Computed values

We ran PBE on La4O4SSe [P2/m] (+3.6% biaxial strain in the (001) plane, other dimensions held) and found that its conduction-band effective mass is 1.03 m_0.

When the hafnium oxide HfO2 [C2/m, no. 12] ((100) in-plane biaxial strain of -1.6%) is calculated with r2SCAN, the volume per atom is 14.1 A^3/atom. In experiments on unstrained HfO2 (P21/c), the volume is 11.53 Å³/atom (diffraction).

When the scandium aluminum gallium nitride ScAlGa2N4 [Pm, no. 6] is calculated with GW (G0W0@PBE), the calculated lowest direct band-gap energy E_dir is 3.926 eV.

When PbCd4S5 [C2/m] is calculated with PBEsol, the volume per atom is 20.7 A^3/atom.

When the iron chromium selenide FeCr2Se4 [C2/m, no. 12] ((010) in-plane biaxial strain of +3%) is calculated with r2SCAN, the DOS within ~0.2 eV of EF is 0.889 states/eV per atom, the energy relative to the unstrained structure is 16.37 meV/atom and the mean in-plane stress σ∥ (positive = tensile) is 4.967 GPa.

We ran AM05 on an atomically thin sheet of magnesium copper chloride MgCuCl4 and found that its magnetic moment is 0.17 μ_B/atom.

When the aluminum tantalum oxide AlTaO4 [P-4m2, no. 115] is calculated with GW (G0W0@PBE), the calculated energy band gap is 4.69 eV.

When In2TeP [R-3m, no. 166] is calculated with r2SCAN, the density is 6.468 g/cc, the average nearest-neighbour interatomic distance is 2.854 Å, the unit cell dimension a is 4.101 Å, the c lattice constant is 20.53 Å and the mean distance d_avg of the 6 nearest atoms from the P site is 2.780 Å.

When the gallium aluminum phosphide GaAlP2 [R3m, no. 160] ((0001) in-plane biaxial strain of +1.5%) is calculated with PW91, the energy relative to the unstrained structure is 5.239 meV/atom and the mean in-plane stress σ∥ (positive = tensile) is 2.642 GPa.

When Hf2S3Se [P3m1, no. 156] is calculated with PBE+D3(BJ), the conduction-band effective mass is 0.54 m_0.

When the lutetium yttrium scandium oxide LuYSc2O6 [Imm2, no. 44] is calculated with r2SCAN, the conduction-band effective mass is 0.63 m_0.

When alpha-Si3N4 [P31c] (+1% uniaxial strain along [1-100]) is calculated with PBEsol (remark: doubtful), the hole eff. mass (directional harmonic avg.) is 1.357 m_0.

When 2H-WSe2 is calculated with r2SCAN+rVV10 (remark: doubtful: two programs disagree under rev-vdW-DF2), the density is 9.110 g/cc. When it is measured, the density is 9.2 g/cm³.

We ran PBE on the platinum palladium nickel germanide PtPdNi2Ge4 [Pm, no. 6] and found that its DOS within ~0.2 eV of EF is 0.314 states/eV per atom.

When the cadmium mercury zinc selenide CdHgZnSe3 [Imm2, no. 44] is calculated with PBEsol+D3(BJ)+U (remark: doubtful: the gap is so narrow that the bands may be crossed or inverted), the calculated energy band gap is 0.12 eV.

When Ga2AlN3 [Cm] (+1.5% biaxial strain in the (001) plane) is calculated with PBE0@PBE, the calculated lowest direct band-gap energy E_dir is 4.138 eV. As measured, Ga2AlN3 (alloy, P63mc) has a band gap of 4.09 eV (film, photoluminescence peak).

When Mg8S5Se3 [P3m1, no. 156] is calculated with HSE06@PBE, the calculated lowest direct band-gap energy E_dir is 3.629 eV.

When the lanthanum scandium aluminum oxide La2ScAlO6 [I4/m, no. 87] ((001) in-plane biaxial strain of +2%) is calculated with PBE, the conduction-band effective mass is 0.74 m_0.

When MgZn3Se2Te2 [P3m1, no. 156] ((0001) in-plane biaxial strain of +2.4%) is calculated with PBE+rVV10L+U, the calculated energy band gap is 0.87 eV.

When Ba4Y2ScSbSe10 [Cm] is calculated with optB88-vdW, the conduction-band effective mass is 0.51 m_0.

When hexagonal-diamond Ge is calculated with PBE, the B0 is 60 GPa. Measurements on Ge (diamond, Fd-3m) find a bulk modulus of 75 GPa (single crystal, adiabatic).

When Ta2NbWSe8 [P2/m] is calculated with PW91, the heat of formation is -0.49 eV per atom.

We ran r2SCAN on the hafnium zirconium nitride HfZrN2 [P-6m2, no. 187] and found that its DOS within ~0.2 eV of EF is 0.261 states/eV per atom.

When In3GaTe4 [I-42m] is calculated with r2SCAN, the heat of formation is -0.37 eV per atom.